First-principles data

compound & space group & functional & remark & longitudinal speed of sound in a polycrystal [km/s] & transverse speed of sound in a polycrystal [km/s] & elastic Debye temperature [K] & measured \\
\hline
rocksalt zirconium nitride & Fm3̄m, No. 225 & PET-OMat-S (machine-learned potential) & - & 7.554 & 4.234 & 610.5 & Debye temperature 515 K (calorimetric, heat capacity) \\
Th8CdCu3 & P422 & PBEsol & - & 3.225 & 1.648 & 187.2 & - \\
CsI & Fm-3m & PET-OMat-S (machine-learned potential) & - & 1.898 & 1.023 & 86.46 & CsI (CsCl structure, Pm-3m): transverse speed of sound 1.267 km/s (polycrystal, derived from elastic constants and density, VRH average); CsI (CsCl type, Pm-3m): longitudinal speed of sound 2.225 km/s (286 K, Hill average of single-crystal elastic constants, ultrasonic pulse); CsI (Pm-3m): Debye temperature 115 K (from elastic constants) \\
ordered Ga₀.₈Al₀.₂As₀.₆P₀.₂Sb₀.₂ & Cm, No. 8 & SevenNet-l3i5 (machine-learned potential) & - & 4.639 & 2.541 & 291.7 & - \\
In6P4SbAs & Cm & PET-MAD-S 1.6+D3(BJ) (machine-learned potential) & - & 4.334 & 2.285 & 253.2 & - \\
diamond-cubic Ge & Fd-3m & WC & doubtful: the k-mesh, or the interpolation on it, may be too coarse & 4.883 & 2.796 & 322.9 & longitudinal speed of sound 5.295 km/s (cubic, 0 K), transverse speed of sound 3.26 km/s, Debye temperature 374 K \\
Fe₃Ni & Fm3̄m, No. 225 & PBEsol & - & 6.111 & 3.115 & 465.9 & - \\
Sr₃Zr₂RuO₉ & P3̄m1, No. 164 & r²SCAN & - & 7.015 & 3.716 & 519.7 & - \\
Ca3SiO & Pm-3m & LDA & doubtful & 7.291 & 4.521 & 550.9 & - \\
zinc-blende GeC & F-43m & GFN1-xTB (tight binding) & - & 7.323 & 4.379 & 623.0 & - \\
Ga₂AlNP₂ & Cm, No. 8 & PBE & - & 6.720 & 3.902 & 498.5 & - \\
α-iron & - & r²SCAN & doubtful & 5.763 & 2.866 & 421.1 & longitudinal speed of sound 5.85 km/s (293 K, isotropic solid), transverse speed of sound 3.2 km/s (isotropic average), Debye temperature 467 K (bulk Fe, approximate value) \\
ordered Al₀.₇₅Ga₀.₂₅Sb₀.₂₅As₀.₇₅ & R3m, No. 160 & GFN1-xTB (tight binding) & - & 4.322 & 2.354 & 274.4 & - \\
tausonite (strontium titanate) & - & PET-OMat-S (machine-learned potential) & - & 7.925 & 4.650 & 665.6 & longitudinal speed of sound 8.03 km/s (perovskite, isotropic aggregate), transverse speed of sound 4.77 km/s (perovskite, isotropic aggregate), Debye temperature 689.6 K (perovskite, cubic, 298 K, from elastic constants, Hill average of single-crystal constants, ultrasonic pulse) \\
Ag & Fm-3m & MACE-MPA-0 (machine-learned potential) & - & 3.437 & 1.624 & 207.6 & longitudinal speed of sound 3.65 km/s (polycrystal, 295 K), transverse speed of sound 1.61 km/s (polycrystal, 295 K), Debye temperature 225 K (fcc, bulk value) \\
zincblende mercury telluride & - & r²SCAN & - & 2.752 & 1.328 & 135.2 & longitudinal speed of sound 2.76 km/s (298 K), Debye temperature 148 K (zincblende, calorimetric, low-temperature limit) \\
In3Ga3AsP4Sb & Pm & PET-OMat-S (machine-learned potential) & - & 4.621 & 2.624 & 295.0 & - \\
zinc-blende AlAs & F-43m & r²SCAN & - & 6.082 & 3.495 & 407.2 & longitudinal speed of sound 5.7 km/s (approximate, derived from GaAs/AlAs superlattice line frequencies with elastic model, along growth axis, Raman folded acoustic phonons), Debye temperature 417 K (sphalerite) \\
ordered In₀.₂₅Ga₀.₂₅Al₀.₅Sb₀.₅As₀.₅ & Pm, No. 6 & LDA & - & 4.584 & 2.577 & 286.6 & - \\
In3GaPSb2As & Pmm2 & PET-OMAD-S (machine-learned potential) & - & 3.846 & 2.058 & 222.6 & - \\
ordered In₀.₅Ga₀.₅B₃Sb₄ & Amm2, No. 38 & PET-OMat-S (machine-learned potential) & - & 4.812 & 2.804 & 333.3 & - \\
Li3NbTeS3 & R3m & PBEsol & - & 2.753 & 1.523 & 164.8 & - \\
Mn₃InC & Pm3̄m, No. 221 & PET-OMat-S (machine-learned potential) & - & 4.856 & 2.701 & 390.9 & - \\
ordered InAs₀.₅P₀.₂₅Sb₀.₂₅ & I4̄, No. 82 & MACE-MPA-0 (machine-learned potential) & - & 3.852 & 1.957 & 209.5 & - \\